Computed values

DD-PBE0 predicts that spinel cadmium aluminum oxide (+3% shear strain between [110] and [001]) has a calculated band gap of 5.48 eV. DFT (PBEsol) gives CaPt₃Ga₄ (P4/mmm) (remark: without LO-TO splitting) a top optical phonon of 207 cm-1. r2SCAN+D3(BJ) predicts that Hf₄InGaO₂ (P6̄m2) has a volume of 15.7 Å³/atom. PET-OMat-S (machine-learned potential) gives CdSn3S4 (P4/mmm) a bulk modulus of 55 GPa. DFT (PBEsol) predicts that SrMgCu2Si2 (P-3m1) has a bulk modulus of 77 GPa. r2SCAN+rVV10 gives W₃MoSe₂Te₆ (P3m1) (+2.4% uniaxial strain along [1-100]) (remark: without LO-TO splitting) a top optical phonon of 294 cm-1. r2SCAN meta-GGA predicts that BeZnPb₂As₄ (I4̄) has a density of 6.560 g/cm³, a mean distance to the nearest neighbour of 2.411 Å, a lattice constant a of 5.817 Å, a lattice constant c of 11.80 Å and a mean distance from Pb to its 4 nearest neighbours of 2.720 Å. HSE06 hybrid DFT gives Ca2MgN2 (C2/m) (+1% biaxial strain in the (001) plane, other dimensions held) a lowest optical phonon at the zone centre (negative if imaginary) of 138.3 cm⁻¹. optB88-vdW gives RbKAuAs (Ama2) an energy of formation of -0.58 eV/atom. HSE06 hybrid DFT gives Ga₃AlP₂As₂ (Pmm2) (remark: doubtful: it includes the strain energy of another functional's geometry) an energy of formation of -0.53 eV/atom. MACE-MPA-0 (machine-learned potential) gives chalcopyrite silver selenogallate (at 3 GPa) (remark: without LO-TO splitting) a top optical phonon of 239 cm-1. Experimentally, AgGaSe2 (I-42d) at ambient pressure has a highest zone-centre phonon of 252.1 cm⁻¹ (polarised infrared spectroscopy). r2SCAN meta-GGA gives CsHgZn₃As₃ (Pmm2) an energy of formation of -0.28 eV/atom. PET-OMat-S (machine-learned potential) gives LiNbRhGa (F4̄3m) (remark: without LO-TO splitting) a top optical phonon of 420 cm-1. MACE-MPA-0 (machine-learned potential) gives AlB2-type chromium diboride (P6/mmm) an energy of formation of -0.35 eV/atom. When CrB2 (P6/mmm) is measured, the formation enthalpy is -31 kcal/mol (C32, hexagonal). r2SCAN meta-GGA gives ordered ZnS₀.₂₅Te₀.₇₅ (R3m) a density of 5.347 g/cm³, a mean distance to the nearest neighbour of 2.526 Å, a lattice constant a of 4.207 Å, a lattice constant c of 41.11 Å and a mean distance from the Zn site to its 4 nearest neighbours of 2.577 Å. MACE-MPA-0 (machine-learned potential) gives NbNi₂Si₂ (I4/mmm) a bulk modulus of 183 GPa.